When Ga₂AlP₃ [C222, no. 21] is calculated with r2SCAN, the volume is 20 Å^3/atom.

We ran mTASK on W₂CoAg [Pmm2, no. 25] (under 6 GPa pressure) and found that its average DOS within approximately ±0.2 eV of the Fermi level is 0.704 states/eV per atom and its mean carrier speed at the Fermi energy is 3.644 10⁵ m/s.

When TiCuB [R-3m] is calculated with r2SCAN-L, the volume is 12 Å^3/atom.

When Cd₁₀SSeTe₈ [C2/m, no. 12] is calculated with PET-OMat-S (machine-learned potential), the volume is 28 Å^3/atom.

When Au2CuSb4 [R-3m] is calculated with PBEsol, the volume is 23 Å^3/atom.

We ran HSE06 on RbAlPH [P6₃mc, no. 186] and found that its second-order elastic constant C33 is 58.98 GPa, its second-order elastic constant C44 is 24.97 GPa, its ν_VRH is 0.231, its polycrystalline longitudinal sound velocity is 5.304 km/s, its polycrystalline shear wave velocity is 3.139 km/s and its θD^el is 370.9 K.

When MnNi₅Ga₆ [Immm, no. 71] (ε_biax = -2% in the (001) plane) is calculated with r2SCAN (remark: not the ground state; doubtful: it relaxed to a cell whose proportions differ from the given one's by over 8%), the volume is 12 Å^3/atom.

We ran HSE06+D3 on CB₄Cl₆O [R3m, no. 160] (under 0.5 GPa pressure) and found that its lattice constant a is 10.97 Å, its unit-cell edge length c is 7.436 Å, its theoretical density is 1.824 g/cc, its mean NN distance is 1.611 Å, its shortest B–neighbor distance in the first coordination shell is 1.501 Å and its maximum distance from B to its first-shell neighbors is 1.747 Å. When CB4Cl6O (R3m) at ambient pressure is measured, a = 11.15, c = 7.586 Å (292 K, diffraction).

We ran r2SCAN on Lu₂CN₂O₂ [P6₃/mmc, no. 194] and found that its theoretical density is 7.591 g/cc, its mean NN distance is 1.771 Å, its lattice constant a is 3.625 Å, its unit-cell edge length c is 16.22 Å and its ⟨d⟩ from the Lu site to its 3 NNs is 2.177 Å.

We ran r2SCAN on IrNi₇ [Fm3̄m, no. 225] (remark: doubtful) and found that its volume is 11 Å^3/atom.

We ran r2SCAN+D4 on Li2UO4 [Cmmm] (remark: doubtful: it includes the strain energy of another functional's geometry) and found that its E_f is -2.8 eV/atom. Measurements on Li2UO4 (Pnma) find a formation enthalpy of -1967.4 kJ/mol, or -2.913 eV/atom (298.15 K, solution calorimetry).

We ran PBEsol on Ba₂HfBiO₆ [R3̄, no. 148] and found that its calculated electronic band gap is 0.0 eV.

When Sr₂ZrSnO₆ [C2/m, no. 12] is calculated with PBEsol, the volume is 13 Å^3/atom.

When Ba₂LaAcO₄Br₂ [Amm2, no. 38] is calculated with B3LYP, the E_onset (α = 10 μm⁻¹) is 6.067 eV, the reflectance (589 nm) is 9.735 %, the real part of the complex refractive index at 589 nm is 1.907, the optical constant k at λ = 589 nm is 0.000, the real part of the complex refractive index at 193 nm is 2.561 and the optical constant k at λ = 193 nm is 0.244.

We ran DD-r2SCANH on Mg₈Si₃GeO₁₆ [Pm, no. 6] and found that its calculated electronic band gap is 8.3 eV.

We ran SevenNet-l3i5 (machine-learned potential) on RuIrNi₄Si₆ [Pmm2, no. 25] and found that its lowest q = 0 optical phonon frequency ν_opt (minus sign if imaginary) is 43.08 1/cm.

We ran HSE06 on MgTe [P4₂/mnm, no. 136] (+0.5% [100] uniaxial strain) and found that its volume is 35 Å^3/atom. Experimentally, unstrained MgTe (P63mc) has a volume of 32.42 Å³/atom (diffraction).

When Hf₂VSe₄Te₂ [Cm, no. 8] is calculated with MS-B86bl (remark: doubtful: it includes the strain energy of another functional's geometry), the E_f is -0.9 eV/atom.

We ran r2SCAN on trirutile-type MgBi₂O₆ and found that its lattice constant a is 4.846 Å, its unit-cell edge length c is 9.777 Å, its theoretical density is 7.785 g/cc, its mean NN distance is 2.085 Å, its shortest Bi–neighbor distance in the first coordination shell is 2.105 Å and its maximum distance from Bi to its first-shell neighbors is 2.119 Å. Measurements on MgBi2O6 (P42/mnm) find a = 4.826, c = 9.719 Å (trirutile, X-ray diffraction).

We ran SCAN on Y₄AuZn [P4/mmm, no. 123] and found that its average DOS within approximately ±0.2 eV of the Fermi level is 1.286 states/eV per atom.

We ran TASK on CsRb₂MnO₄ [I4̄2m, no. 121] and found that its highest spin moment of any atom is 1.902 μB.

We ran PBEsol on EuZnSbF [P4/nmm, no. 129] and found that its volume is 20 Å^3/atom.

When As₂Se₅ [C2/m, no. 12] is calculated with PET-OMat-S (machine-learned potential) (remark: doubtful: it includes the strain energy of another functional's geometry), the E_f is 0.0 eV/atom.

We ran TASK on Tl₅HF₄ [C2/m, no. 12] and found that its calculated electronic band gap is 2.2 eV.